alluaudite Na2Fe3(PO4)3: calculated and measured properties

Volume
- calculated, r²SCAN+U: 10.98 Å³/atom
- experiment: 11.13 Å³/atom (diffraction)